First-principles data

Mo4S3Se5 in P3m1, P3m1 order with 10% unlike pairs
functional: PBE+D3(BJ)
average volume per atom: 19 Å3/atom

ordered GaSb0.5As1.5 in Imm2, No. 44
functional: PBEsol+D3(BJ)
computed band gap: 0.0 eV

rhombohedral double perovskite TaBiBa2O6, (0001) in-plane biaxial strain of -1%
functional: DFT (PBE)
E_strain: 2.283 meV per atom
average in-plane stress (σxx + σyy)/2 (tensile > 0): -2.155 GPa

ordered In0.25Ga0.25Al0.5P in P3m1, No. 156, ordered P3m1 structure with 40% unlike-atom pairs
functional: GFN1-xTB (tight binding)
average volume per atom: 23 Å3/atom

SnHgNAs in P3m1, No. 156
functional: DFT-LDA
formation energy from the elements: 0.4 eV atom⁻¹

titanium yttrium scandium oxide (TiYSc2O6) in R32, No. 155, at a pressure of 10 GPa
functional: mBJ
highest spin moment of any atom: 0.923 μ_B

yttrium scandium nitride (Y2Sc3N5) in R-3m, No. 166
functional: DFT (PBEsol)
average volume per atom: 12 Å3/atom

tin platinum sulfide (SnPt2S6) in P-31m, No. 162, (0001) in-plane biaxial strain of -2%
functional: PBE+D3(BJ)
remark: doubtful
⟨ε∞⟩: 10.41
n_avg (long-wavelength limit, mean over directions): 3.227

PbZn2Cd2GeO8 in Pmm2, No. 25, under +3% shear between [100] and [010]
functional: DFT (PBE)
mean NN distance: 2.026 angstrom
shortest Pb nearest-neighbour distance: 2.083 angstrom
longest Pb bond length in the first coordination shell: 2.268 angstrom

Fe in Fm-3m
functional: DFT-LDA
bulk modulus B: 344 GPa
observed: Fe (Im-3m): bulk modulus 169.8 GPa (293 K, soft)

CdHgZn2S4 in P3m1, +2.4% biaxial strain in the (0001) plane
functional: SevenNet-0 (machine-learned potential)
remark: without LO-TO splitting
highest optical phonon frequency at Γ: 291 cm⁻¹

intermetallic AgIn2 in P6/mmm, No. 191
functional: PET-OMAD-S (machine-learned potential)
average volume per atom: 22 Å3/atom
observed: AgIn2 (I4/mcm): volume 22.17 Å³/atom (diffraction)